DFT results

In experiments on Sb (R-3m), the shear modulus is 20 GPa (trigonal), the Young's modulus is 77.47 GPa, the Poisson's ratio is 0.33 (rhombohedral, polycrystal, derived from measured elastic moduli), the C11 is 101.3 GPa (single crystal, 295 K), the C12 is 34.5 GPa (single crystal, 295 K) and the C13 is 26.4 GPa (single crystal, ultrasonic pulse echo). With PBE+D3, we obtain for A7 Sb an aggregate shear modulus of 32.2 GPa, a Young's modulus (isotropic average) of 78.4 GPa, a ν (polycrystalline) of 0.215, a second-order elastic constant C11 of 106 GPa, a second-order elastic constant C12 of 24.1 GPa and a second-order elastic constant C13 of 28.4 GPa. Calculations on scheelite LiLuF4 with PBE+D3 yield an aggregate shear modulus of 34.5 GPa, a Young's modulus (isotropic average) of 91.3 GPa, a ν (polycrystalline) of 0.324, a second-order elastic constant C11 of 131 GPa, a second-order elastic constant C12 of 55.1 GPa and a second-order elastic constant C13 of 62.4 GPa. Measurements on OsB2 (Pmmn) find a Young's modulus of 410 GPa. With r²SCAN+D3, we obtain for orthorhombic OsB2 in Pmmn an aggregate shear modulus of 186 GPa, a Young's modulus (isotropic average) of 470 GPa, a ν (polycrystalline) of 0.264, a second-order elastic constant C11 of 582 GPa, a second-order elastic constant C12 of 184 GPa and a second-order elastic constant C13 of 130 GPa. In the lab, Be4B (P4/nmm) shows a shear modulus of 135 GPa (ceramic, contains BeO and BeB2 impurities and some porosity) and a Poisson's ratio of 0.094 (ceramic, 1.5% voids). With DFT-r2SCAN, we obtain for Be4B in P4/nmm an aggregate shear modulus of 160 GPa, a Young's modulus (isotropic average) of 348 GPa, a ν (polycrystalline) of 0.0869, a second-order elastic constant C11 of 385 GPa, a second-order elastic constant C12 of -16.5 GPa and a second-order elastic constant C13 of 50.4 GPa. When TmZn (Pm-3m) is measured, the shear modulus is 38.1 GPa (single crystal, 300 K, Hill average of measured single-crystal elastic constants), the Young's modulus is 97 GPa (single crystal, 300 K, Hill average of measured single-crystal elastic constants), the Poisson's ratio is 0.27 (single crystal, 300 K, Hill average of measured single-crystal elastic constants), the C11 is 103 GPa (300 K) and the C12 is 55.23 GPa (300 K). With MS2, we obtain for TmZn in Pm-3m an aggregate shear modulus of 36.7 GPa, a Young's modulus (isotropic average) of 94.2 GPa, a ν (polycrystalline) of 0.282, a second-order elastic constant C11 of 102 GPa, a second-order elastic constant C12 of 57.1 GPa and a second-order elastic constant C13 of 57.1 GPa. Calculations on euclase (BeAlSiO4(OH)) with PBE0 yield an aggregate shear modulus of 99.8 GPa, a Young's modulus (isotropic average) of 247 GPa, a ν (polycrystalline) of 0.238, a second-order elastic constant C11 of 292 GPa, a second-order elastic constant C12 of 86.1 GPa and a second-order elastic constant C13 of 104 GPa. In the lab, ZrNiSn (F-43m) shows a shear modulus of 85 GPa (half-Heusler, isotropic polycrystal, printed as c44, RUS), a Young's modulus of 187.7 GPa (half-Heusler, polycrystal, hot-pressed, RUS) and a Poisson's ratio of 0.262 (half-Heusler, polycrystal, RUS). Calculations on half-Heusler ZrNiSn in F-43m with HSEsol yield an aggregate shear modulus of 87.7 GPa, a Young's modulus (isotropic average) of 219 GPa, a ν (polycrystalline) of 0.246, a second-order elastic constant C11 of 277 GPa, a second-order elastic constant C12 of 76.5 GPa and a second-order elastic constant C13 of 76.5 GPa. With B3LYP, we obtain for cubic PtAs2 in No. 205 an aggregate shear modulus of 92.5 GPa, a Young's modulus (isotropic average) of 225 GPa, a ν (polycrystalline) of 0.217, a second-order elastic constant C11 of 299 GPa, a second-order elastic constant C12 of 49.5 GPa and a second-order elastic constant C13 of 49.5 GPa. In experiments on Si2ON2 (Cmc21), the shear modulus is 100 GPa (ceramic, extrapolated to zero porosity, MgO additive, ultrasonic phase comparison), the Young's modulus is 220 GPa (ceramic, hot-pressed) and the Poisson's ratio is 0.2 (ceramic, hot pressed with 5 wt% MgO, 99% dense). With rVV10, we obtain for orthorhombic Si2ON2 in No. 36 an aggregate shear modulus of 93.0 GPa, a Young's modulus (isotropic average) of 221 GPa, a ν (polycrystalline) of 0.191, a second-order elastic constant C11 of 282 GPa, a second-order elastic constant C12 of 64.9 GPa and a second-order elastic constant C13 of 43.3 GPa. Measurements on HgSe (F-43m) find a shear modulus of 14.8 GPa (isotropic average of measured elastic constants), a Poisson's ratio of 0.361 (isotropic average of measured elastic constants), a C11 of 61 GPa (cubic) and a C12 of 51.05 GPa (0 K, 10 MHz ultrasonic pulse-echo). With vdW-DF2, we obtain for zinc-blende HgSe an aggregate shear modulus of 9.75 GPa, a Young's modulus (isotropic average) of 26.6 GPa, a ν (polycrystalline) of 0.364, a second-order elastic constant C11 of 39.2 GPa, a second-order elastic constant C12 of 29.5 GPa and a second-order elastic constant C13 of 29.5 GPa. Calculations on C15 ZrCr2 with RPBE yield an aggregate shear modulus of 55.9 GPa, a Young's modulus (isotropic average) of 151 GPa, a ν (polycrystalline) of 0.352, a second-order elastic constant C11 of 239 GPa, a second-order elastic constant C12 of 137 GPa and a second-order elastic constant C13 of 137 GPa. With DFT-r2SCAN, we obtain for Th3P4-type Hf3N4 an aggregate shear modulus of 117 GPa, a Young's modulus (isotropic average) of 297 GPa, a ν (polycrystalline) of 0.271, a second-order elastic constant C11 of 402 GPa, a second-order elastic constant C12 of 124 GPa and a second-order elastic constant C13 of 124 GPa.